Simulation summary

DFT (r2SCAN) run on ordered SrZn0.5Cd0.5OS (space group Cm) finished: volume = 21 Å³/atom
DFT (PBEsol) run on CoNb (space group P4/mmm) finished: volume = 14 Å³/atom
PET-MAD-S 1.6 (machine-learned potential) run on CuK5O2Te (space group P4/mmm) finished: volume = 28 Å³/atom
SCAN+rVV10 run on HfTeSe (space group C2/m), under 4 GPa pressure finished: volume = 25 Å³/atom
AM05 run on ordered Hg0.5Cd0.5Se0.5Te0.25S0.25 (space group P1) finished: volume = 29 Å³/atom
Hartree-Fock run on SrMg2BiSb (space group Cmcm) finished: volume = 33 Å³/atom
hybrid DFT (HSE06) run on KYIn2Cl6 (space group R3) finished: volume = 34 Å³/atom
TPSS run on In4SnGeS2 (space group I-4) finished: volume = 30 Å³/atom
DFT (PBEsol) run on Mg4CsAs3 (space group P4/mmm) finished: volume = 26 Å³/atom
HISS+SOC run on Hg3Cd4S6Se (space group R3m), under 2 GPa pressure finished: volume = 25 Å³/atom
DFT (r2SCAN) run on TaV (space group P4/nmm), 4 + 4 superlattice finished: volume = 16 Å³/atom
DFT (PBEsol) run on ZnMg2As2 (space group P3m1) finished: volume = 20 Å³/atom
DFT (PBEsol) run on Mo2GeSi3 (space group Amm2) finished: volume = 14 Å³/atom
optB86b-vdW run on Al3WNb2 (space group R-3m) finished: volume = 16 Å³/atom
DFT (r2SCAN) run on MnHgSeTe (space group Cm) finished: volume = 30 Å³/atom
PET-MAD-S 1.6 (machine-learned potential) run on CuLa3GeSe7 (space group P6_3) finished: volume = 26 Å³/atom; vs expt.: volume 25.46 Å³/atom (diffraction)
HSEsol run on V3Pd6Zn2Cd (space group Cmmm) finished: volume = 14 Å³/atom
hybrid DFT (HSE06) run on NiSb2 (nickel diantimonide) (space group Fm-3m) finished: volume = 21 Å³/atom; vs expt.: NiSb2 (Pnnm): volume 19.00 Å³/atom (diffraction)
PET-MAD-S 1.6 (machine-learned potential) run on Sn2F3Br (space group Cmcm) finished: volume = 21 Å³/atom
DFT (r2SCAN) run on CuZr2B2 (space group Cmmm) finished: volume = 13 Å³/atom
OFR2 run on Ga4In (space group C2/m) finished: volume = 20 Å³/atom
DFT (r2SCAN) run on Cu2Te2S (space group C2/m) finished: volume = 23 Å³/atom
r²SCAN+D4 run on ordered Al0.25In0.75N (space group P-43m) finished: volume = 14 Å³/atom
DFT (PBEsol) run on Bi2CsF7 (space group Cmmm), [001] axis strained uniaxially by +1.5% finished: volume = 20 Å³/atom